PtTa2S6 in #12, free-standing 2D crystal, 1L nanosheet by HSE06+D3(BJ) → calculated energy gap 0.00 eV
Ca2Pd2In3 in #12 by r²SCAN+D3(BJ)-ATM → calculated energy gap 0.00 eV
TaAu5 in #189 by HSE12s → calculated energy gap 0.00 eV
LaIrGeN in P4/nmm, (100) surface, 12.1 Å film by vdW-DF3-opt2 → calculated energy gap 0.00 eV
YScN2 in I41/amd, (110) surface, 16.6 Å film by HSEsol → calculated energy gap 1.30 eV
Y8ZnAl2(100) surface in #12, 8.8 Å thick by MS-PBEl → calculated energy gap 0.00 eV
Nb2O5 in P-1 by r2SCAN meta-GGA → calculated energy gap 2.68 eV; vs measured: Nb2O5 (phase not stated): band gap 3.4 eV (n-type)
RhPt3(11-20) surface in #166, 6.9 Å thick by HSE06 hybrid DFT → calculated energy gap 0.00 eV
CoSn4(100) surface in #125, 12.4 Å thick by HSE06 hybrid DFT → calculated energy gap 0.00 eV
HfTi2Si2 in #127 by r2SCAN meta-GGA → calculated energy gap 0.00 eV
K2CuO2 in I4/mmm by HSE06 hybrid DFT (remark: doubtful: the run may have ended in a false, metastable or unconverged electronic or spin state) → calculated energy gap 0.00 eV
ZrNiBi in #63 by r²SCAN+D3(BJ) → calculated energy gap 0.00 eV
Zr2InN in R-3m by vdW-DF3-opt2 → calculated energy gap 0.00 eV
P2S3 in #14 by HSE06+D3 → calculated energy gap 3.31 eV
BaSr3N2FBr in #10 by B3PW91 → calculated energy gap 3.02 eV
Y4Pd2Ag(10-11) surface in #166, 4.2 Å thick by HSE06 hybrid DFT → calculated energy gap 0.00 eV
half-Heusler MnRhSb(110) surface, 6.4 Å thick by HSE06 hybrid DFT → calculated energy gap 0.00 eV
Ta2AlC MAX phase in #194 by HSEsol+SOC → calculated energy gap 0.00 eV; vs measured: band gap 0 eV (211 MAX phase, a metal, no gap)
Hf2S3Se in #11, free-standing 2D crystal, 1L nanosheet by HISS → calculated energy gap 2.05 eV
IrRhNi2(100) surface in #119, 5.4 Å thick by DFT-LDA → calculated energy gap 0.00 eV
Sc2ZrAl6(10-10) surface in #191, 6.6 Å thick by HSE06 hybrid DFT → calculated energy gap 0.00 eV
LaGaTeS in Pm by HSE06 hybrid DFT → calculated energy gap 1.76 eV
Mo4S5Se2Te in Pm, sheet, 2 layers by HISS → calculated energy gap 1.57 eV
SrMg2InGe(100) surface in #107, 9.1 Å thick by HSE06 hybrid DFT → calculated energy gap 0.00 eV
Hf3TiIn(001) surface in #63, 6.5 Å thick by HSE06 hybrid DFT → calculated energy gap 0.00 eV
Sc3Ag2Ga4 in C2/m, (001) surface, 7.3 Å film by HISS → calculated energy gap 0.00 eV
ScZr2Bi in #63 by HSE06 hybrid DFT → calculated energy gap 0.00 eV
ZnSnO3 in Pnc2, (010) surface, 15.6 Å film by HSE06 hybrid DFT → calculated energy gap 2.54 eV; vs measured: ZnSnO3 (phase not stated): band gap 3.5 eV (1e+20 carriers per cm³)
MnCr2WO8 in #65 by PBEsol+DMFT → calculated energy gap 1.02 eV
La3YBi2Sb2 in #65 by sX-LDA → calculated energy gap 0.00 eV
LaSF(11-20) surface in #187, 12.3 Å thick by HSE06 hybrid DFT → calculated energy gap 2.82 eV; vs measured: bulk LaSF (P4/nmm): band gap 2.8 eV (optical absorption edge)
Sc5Pd4Al, thin film exposing the (101) face, ~10 Å thick ({510} of the parent cubic lattice), outermost Pd replaced by Au by HSE06 hybrid DFT → calculated energy gap 0.00 eV